Task: estimate the r2SCAN result for Ta₆Mn₂₃ [Fm3̄m, No. 225].
Answer: modulus of elasticity in shear 87 GPa and Young's modulus 207 GPa

Q: What does r2SCAN+rVV10 give for Sn₃Se₇ [C2/m, No. 12]?
A: The density ρ is 5.60 g/cm^3, the ΔE vs. competing phases is 25 meV atom⁻¹, the cohesive energy is 3.31 eV per atom and the total density of states (TDOS) at E_F is 0.08 per eV per atom.

Task: estimate the HSE06 result for caesium germanium iodide [P2₁2₁2₁, No. 19].
Answer: computed band gap E_g 3.3 eV
As measured, CsGeI3 (R3m) has a band gap of 1.74 eV (300 K, band-edge photoluminescence peak).

Task: estimate the r2SCAN+U result for NaCu₃Zn₂Ru₂O₁₂ [Pn3̄, No. 201].
Answer: E_FM − E_min (minimum over collinear and non-collinear orders) 58 meV per magnetic atom

Q: What does HSE06 give for CaZn₂Cl₆ [P3̄1m, No. 162]?
A: The computed band gap E_g is 5.8 eV.

Q: What does r2SCAN give for a (100)-oriented surface of Na₃Ni₇Al₆O₂₄ [Amm2, No. 38]?
A: The VBM depth below vacuum is 4.8 eV.

Q: What does r2SCANh give for Sr₃Zr₂O₇ [I4/mmm, No. 139]?
A: The computed minimum vertical gap between the valence and conduction bands is 4.86 eV, the density ρ is 5.19 g/cm^3 and the ΔE vs. competing phases is 36 meV atom⁻¹.

Task: estimate the r2SCAN result for HoCu₂O₄ [C2/c, No. 15].
Answer: formation enthalpy -1.9 eV per atom

Task: estimate the r2SCAN+rVV10 result for Bi₂AlO₅ [P1, No. 1].
Answer: density ρ 8.36 g/cm^3, ΔE vs. competing phases 43 meV atom⁻¹ and cohesive energy 4.77 eV per atom

Task: estimate the r2SCAN+rVV10 result for the (110) surface of HgInBiTe [Cmmm].
Answer: electron work function 4.7 eV

Q: What does r2SCAN give for YMn4C4 [I4/m]?
A: The bulk modulus is 162 GPa.

Q: What does r2SCAN give for BaZn3O4 [P21]?
A: The density ρ is 5.87 g/cm^3, the ΔE vs. competing phases is 63 meV atom⁻¹ and the cohesive energy is 4.11 eV per atom.